HSE06+D3 gives hcp Kr (P6₃/mmc) (at a pressure of 1.5 GPa) a calculated smallest valence-to-conduction band gap at the same k-point of 8.803 eV, a G_VRH of 3.48 GPa, a VRH-averaged elastic modulus E of 9.26 GPa, an elastic stiffness constant C11 of 14.27 GPa, an elastic stiffness constant C12 of 7.75 GPa and an elastic stiffness constant C13 of 5.35 GPa. In the lab, Kr (Fm-3m) at ambient pressure shows a band gap of 11.6 eV (exciton series limit in absorption and reflection).
revPBE0 gives Al₂Zn₃S₅Se (R3) (under biaxial strain of +1% in the (0001) plane) a calculated smallest valence-to-conduction band gap at the same k-point of 4.120 eV and an optical transition energy (median) of 8.222 eV.
LDA gives C₄H₅N₃O₂ (P1) a calculated smallest valence-to-conduction band gap at the same k-point of 2.300 eV.
HSE06 gives Na₃AsS₄ (I4̄3m) a calculated smallest valence-to-conduction band gap at the same k-point of 2.800 eV and a directionally averaged hole effective mass (harmonic mean) of 0.976 m_e.
HSE06 predicts that TiAl₂SrO₆ (R32) has a calculated smallest valence-to-conduction band gap at the same k-point of 3.169 eV.
vdW-DF-C09 predicts that tetragonal perovskite TiBaO₃ (+2.4% strain along [110], no Poisson relaxation) has a calculated smallest valence-to-conduction band gap at the same k-point of 2.023 eV. In the lab, unstrained TiBaO3 (tetragonal, P4mm) shows a smallest direct gap of 3.13 eV (single crystal, 298 K, from k^2 extrapolation, optical absorption edge).
evGW0@PBEsol gives HfAg₂Rb₂O₄ (C222) a calculated smallest valence-to-conduction band gap at the same k-point of 3.154 eV.
LC-ωPBE gives SnTi₂Ca₂O₈ (C2/m) a calculated smallest valence-to-conduction band gap at the same k-point of 10.51 eV.
evGW0@PBEsol predicts that Sr3Sb2O8 (R-3m) has a calculated smallest valence-to-conduction band gap at the same k-point of 5.182 eV.
HSE06 predicts that TiO₂-B has a calculated smallest valence-to-conduction band gap at the same k-point of 4.648 eV. In the lab, TiO2 (anatase, I41/amd) shows a smallest direct gap of 3.5 eV.
HSE06 gives ZnSb₂O₆ (C2/m) (at a pressure of 5 GPa) a calculated smallest valence-to-conduction band gap at the same k-point of 2.818 eV. In experiments on ZnSb2O6 (P42/mnm) at ambient pressure, the band gap is 3.35 eV (powder, UV-vis diffuse reflectance).
DD-RSH-CAM predicts that SbH₄Br (P4/nmm) has a calculated smallest valence-to-conduction band gap at the same k-point of 5.351 eV.